{"compound": "SrCu6F8", "space_group": "No. 148", "system": "+0.75% equibiaxial strain in (0001)", "method": "MACE-MPA-0 (machine-learned potential)", "E_strain [meV/atom]": 0.332, "mean in-plane normal stress in the tension-positive convention [GPa]": 0.542}
{"compound": "ScAlSi2", "space_group": "P-3m1", "method": "hybrid DFT (HSE06)", "formation energy per atom [eV/atom]": -0.36}
{"compound": "TlNiInF6", "space_group": "No. 149", "method": "DD-RSH-CAM", "largest single-site spin moment (m_max) [μB]": 1.869}
{"compound": "VSe5", "space_group": "No. 63", "system": "spin-polarized, FM", "method": "rev-vdW-DF2", "spin polarisation of the electronic states near the Fermi level [%]": 59.49, "largest single-site spin moment (m_max) [μB]": 1.066}
{"compound": "Ni3AuSn2", "space_group": "No. 194", "system": "ε_biax = +1.5% in the (0001) plane, all other strains zero", "method": "MVS", "density of states N(E) averaged over approximately EF ± 0.4 eV [states/eV per atom]": 0.528}
{"compound": "scheelite-type ScVO4", "space_group": "No. 88", "system": "-1.6% axial strain in the [110] direction", "method": "hybrid DFT (HSE06)", "computed VBM–CBM gap [eV]": 3.95, "experiment": "unstrained ScVO4 (I41/amd): optical gap 3.49 eV (77 K, lowest band of the luminescence excitation spectrum)"}
{"compound": "PbZrSe3", "space_group": "No. 38", "method": "MACE-MPA-0 (machine-learned potential)", "V/N [Å^3/atom]": 30.6}
{"compound": "C4H6N4O3Se2", "space_group": "No. 2", "system": "P = 2 GPa", "method": "rVV10", "computed smallest valence-to-conduction band gap at the same k-point [eV]": 2.754}
{"compound": "Rh2TiGe", "space_group": "Fm-3m", "method": "PBEsol+SOC", "formation energy per atom [eV/atom]": -0.69}
{"compound": "CrHfF6", "space_group": "No. 139", "system": "P = 3 GPa", "method": "DFT (LDA)", "V/N [Å^3/atom]": 15.8}
{"compound": "ScTaC2", "space_group": "No. 59", "system": "-1% axial strain in the [100] direction", "method": "DFT-PBEsol", "density of states N(E) averaged over approximately EF ± 0.2 eV [states/eV per atom]": 0.146, "E_strain [meV/atom]": 1.666, "longitudinal stress in uniaxial tension (+) or compression (−) [GPa]": -4.492}
{"compound": "TaMo3S5Te3", "space_group": "P3m1", "method": "r2SCAN+D3(BJ)", "formation energy per atom [eV/atom]": -0.78}
{"compound": "Ru4PtNi", "space_group": "Pm", "method": "MACE-MPA-0 (machine-learned potential)", "remark": "without LO-TO splitting", "highest optical phonon frequency at Γ [1/cm]": 212}
{"compound": "Cu2CdGeTe4", "space_group": "No. 82", "method": "hybrid DFT (HSE06)", "computed smallest valence-to-conduction band gap at the same k-point [eV]": 0.551}
{"compound": "InGa6P3As4", "space_group": "No. 160", "system": "+1% equibiaxial strain in (0001)", "method": "DFT (r2SCAN)", "electron effective mass [m_e]": 0.12}
{"compound": "Au3TaS3Te", "space_group": "R3m", "method": "DFT (LDA)", "reciprocal of the direction-averaged inverse hole effective mass [m_e]": 0.432}
{"compound": "C3HClO3", "space_group": "P21/c", "method": "rVV10", "remark": "without LO-TO splitting", "highest optical phonon frequency at Γ [1/cm]": 3192}
{"compound": "TaHf7N4", "space_group": "No. 156", "system": "ε_biax = +1.6% in the (0001) plane, all other strains zero", "method": "r2SCAN+rVV10+SOC", "density of states N(E) averaged over approximately EF ± 0.4 eV [states/eV per atom]": 0.519}
{"compound": "Ta3MnO8", "space_group": "No. 8", "method": "DFT-PBEsol", "remark": "not the ground state", "formation energy per atom [eV/atom]": -2.55}
{"compound": "ScNbO4", "space_group": "No. 115", "method": "hybrid DFT (HSE06)", "computed smallest valence-to-conduction band gap at the same k-point [eV]": 3.612, "experiment": "ScNbO4 (monoclinic wolframite-type, P2/c): band gap 4.8 eV (powder, UV-vis diffuse reflectance)"}
{"compound": "K5AuO2Se", "space_group": "No. 123", "method": "DFT-PBEsol", "elastic stiffness constant C33 [GPa]": 71.86, "elastic stiffness constant C44 [GPa]": 7.74, "isotropic Poisson ratio (VRH)": 0.298, "longitudinal acoustic velocity (polycrystalline average) [km s⁻¹]": 3.598, "polycrystalline shear wave velocity [km s⁻¹]": 1.930, "ΘD (elastic) [K]": 211.7}
{"compound": "cubic BiO2", "method": "optB88-vdW", "computed VBM–CBM gap [eV]": 0.00, "experiment": "BiO2 (C2/c): optical gap 2.0 eV (at an unstated temperature)"}
{"compound": "PbZrO3", "space_group": "No. 38", "system": "+0.75% axial strain in the [001] direction", "method": "DFT (r2SCAN)", "reciprocal of the direction-averaged inverse hole effective mass [m_e]": 0.617, "E_strain [meV/atom]": 0.359, "longitudinal stress in uniaxial tension (+) or compression (−) [GPa]": 1.038}
{"compound": "NaTaO2", "space_group": "No. 194", "method": "DFT-PBEsol", "lowest Γ-point phonon frequency excluding acoustic modes (imaginary reported as negative) [1/cm]": 58.04, "average high-frequency dielectric constant": 7.383, "directionally averaged long-wavelength refractive index": 2.717}
{"compound": "Ge3SiC", "space_group": "No. 8", "method": "MS-B86bl", "remark": "doubtful: it includes the strain energy of another functional's geometry", "formation energy per atom [eV/atom]": 0.36}
{"compound": "moganite (SiO2)", "space_group": "No. 15", "system": "-1.6% equibiaxial strain in (010)", "method": "DFT-PBEsol", "electron effective mass [m_e]": 0.49, "experiment": "SiO2 (amorphous): electron mass 0.5 m_e (film, tunnelling effective mass, thermally grown thin oxide, Fowler-Nordheim tunnelling)"}
{"compound": "NpSi2", "space_group": "C2/c", "system": "+3% biaxial strain in the (010) plane", "method": "N12", "computed VBM–CBM gap [eV]": 0.00}
{"compound": "ordered ZnGa0.5Al0.5", "space_group": "No. 12", "system": "+1.2% equibiaxial strain in (001)", "method": "DFT-PBEsol", "V/N [Å^3/atom]": 15.6}
{"compound": "BeP2", "space_group": "No. 14", "system": "-0.5% equibiaxial strain in (010)", "method": "GLLB-SC", "remark": "doubtful", "electron effective mass [m_e]": 0.44}
{"compound": "RuWO5", "space_group": "No. 15", "method": "LAK", "density of states N(E) averaged over approximately EF ± 0.4 eV [states/eV per atom]": 0.511}
{"compound": "Cr3Si-type Mo3Al", "system": "-1% axial strain in the [111] direction", "method": "MACE-MPA-0 (machine-learned potential)", "E_strain [meV/atom]": 1.108, "longitudinal stress in uniaxial tension (+) or compression (−) [GPa]": -2.325}
{"compound": "ordered K0.5Na0.5SrCl3", "space_group": "No. 146", "system": "ε_biax = -2.4% in the (10-10) plane, all other strains zero", "method": "hybrid DFT (HSE06)", "mean distance to the closest neighbouring atom [Å]": 2.838, "min. Cl–1NN distance [Å]": 2.792, "longest Cl bond length in the first coordination shell [Å]": 3.198}